Simulation summary

When NaCl (space group R3m) (-1.5% biaxial strain in the (11-20) plane) is calculated with r²SCAN, the calculated direct band gap is 5.505 eV. When unstrained NaCl (rock-salt, Fm-3m) is measured, the band gap is 8.5 eV (approximate). We ran WC on shcherbinaite (vanadium pentoxide) and found that its calculated direct band gap is 1.958 eV. As measured, it has a smallest direct gap of 2.3 eV (powder, diffuse reflectance). We ran vdW-DF2 on Al3Ga4N4P3 (space group Imm2) and found that its calculated direct band gap is 0.299 eV. We ran r²SCAN on Ag3AuCd2O8 (space group P-1) ((010) in-plane biaxial strain of -1.2%) and found that its calculated direct band gap is 1.059 eV. When CaO3Sb (space group R-3) ([11-20], [0001] shear strain component = +4.5%) is calculated with GGA-PBEsol, the calculated direct band gap is 1.810 eV. We ran MN15-L on sodium oxide (Na2O) (space group P42/mnm) and found that its calculated direct band gap is 1.147 eV. We ran r²SCAN+D3(BJ) on xenon (Xe) (space group P63/mmc) and found that its calculated direct band gap is 6.941 eV. As measured, Xe (solid, Fm-3m) has a band gap of 9.33 eV. When Al2As7Ga4In (space group R3m) is calculated with HSE, the calculated direct band gap is 1.167 eV. When BiBrCaSe2 (space group C2/m) ((001)-plane biaxial strain: +1.5%, cell clamped out of plane) is calculated with HSE, the calculated direct band gap is 2.439 eV. When In5SbSe9 (space group P31m) is calculated with HSE06+D3(BJ), the calculated direct band gap is 1.624 eV. We ran r²SCANh on Hf2S8SnZr (space group P1) (pressurized to 1.5 GPa) and found that its calculated direct band gap is 1.588 eV. We ran B1WC on SeSnSr3 (space group Pm-3m) and found that its calculated direct band gap is 0.577 eV. We ran HSE06@PBE on AgGaTe2 (space group I-42d) and found that its calculated direct band gap is 1.079 eV. Experiment gives it a band gap of 1.32 eV (chalcopyrite, direct). When C3H3IN2O3 (space group P21/m) is calculated with r²SCAN+D3(BJ), the calculated direct band gap is 3.043 eV. When C6H11AuCl2S3 (space group P212121) (-1% uniaxial strain along [001]) is calculated with DD-RSH-CAM, the calculated direct band gap is 6.353 eV. We ran HSE06+D3(BJ) on C12H14Ru (space group P212121) (pressurized to 1.5 GPa) and found that its calculated direct band gap is 4.171 eV.